| compound | symmetry | theory | calculated Vickers hardness (empirical relation) [GPa] | longitudinal sound speed in the polycrystalline material [km s⁻¹] | speed of sound (shear waves, polycrystal) [km s⁻¹] | Debye temperature from elastic wave velocities [K] | measured |
|---|---|---|---|---|---|---|---|
| zinc-blende SiGe | - | WC | 8.510 | 6.343 | 3.800 | 450.7 | - |
| AlN | F-43m | PET-MAD-S 1.6 (machine-learned potential) | 19.97 | 10.62 | 6.369 | 959.9 | AlN (P63mc): Knoop hardness = 1230 kgf/mm² (100 g load), longitudinal speed of sound = 10400 m/s (single crystal, thickness extensional mode), transverse speed of sound = 6.396 km/s (single crystal, average of measured single-crystal elastic constants); AlN (wurtzite, P63mc): Debye temperature = 962 K (for T < 300 K) |
| zinc-blende SiSn | - | DFT (PBEsol) | 5.790 | 4.993 | 2.912 | 320.7 | - |